Task: estimate the M06-SX result for CdO [Pm-3m] (at 6 GPa).
Answer: mean atomic volume 11.7 Å³ per atom
In experiments on CdO (Fm-3m) at ambient pressure, the volume is 12.94 Å³/atom (diffraction).